DFT results

Within r2SCAN, lithium fluoride is found to have a theoretical max. energy gap near E_F of 10.64 eV and a theoretical energy of the lowest unoccupied state relative to the highest occupied state of 10.64 eV. In the lab, it shows a band gap of 14.2 eV. Within PBE0, Zr(Ti) (6-fold site) in monoclinic Ni4Ti3Si4 (space group C2/m, #12) (1 out of 9) (remark: doubtful) is found to have a theoretical max. energy gap near E_F of 0.463 eV and a theoretical energy of the lowest unoccupied state relative to the highest occupied state of 0.463 eV. Within vdW-DF2, a neutral I vacancy in matlockite-type BaFI (space group P4/nmm) (24-atom cell) is found to have a theoretical max. energy gap near E_F of 3.838 eV and a theoretical energy of the lowest unoccupied state relative to the highest occupied state of 0.000 eV. Neutral Li(Fe) in rhombohedral FeLiO3 (space group R-3, #148) (40-site supercell) was studied in HSE12s (remark: doubtful), where its theoretical max. energy gap near E_F equals 0.705 eV. GeS2 (space group P42/nmc) was studied in DD-r2SCANH, where its theoretical max. energy gap near E_F equals 2.680 eV and its theoretical energy of the lowest unoccupied state relative to the highest occupied state equals 2.680 eV. Experiment gives GeS2 (amorphous) an optical gap of 3.15 eV. Within r2SCAN, InGa5AlSb7 (space group Cm) is found to have a theoretical max. energy gap near E_F of 0.437 eV and a theoretical energy of the lowest unoccupied state relative to the highest occupied state of 0.437 eV. Bi(Hf) in rhombohedral HfLa2CaO6 (space group R3, #146) (1 out of 4) was studied in r2SCAN0, where its theoretical max. energy gap near E_F equals 2.810 eV, its theoretical energy of the lowest unoccupied state relative to the highest occupied state equals 2.108 eV, its total magnetic moment per cell equals 1 μB and its maximum local spin moment equals 0.178 μB. Within HSE06, W substituting for Mo (4-fold site) in Ag2Mo2O7 (space group P-1) (1 in 8) (remark: doubtful: this method may have relaxed the cell to another structure than the given one) is found to have a theoretical max. energy gap near E_F of 3.402 eV and a theoretical energy of the lowest unoccupied state relative to the highest occupied state of 3.402 eV. When undoped Ag2Mo2O7 (P-1) is measured, the band gap is 2.63 eV (diffuse reflectance).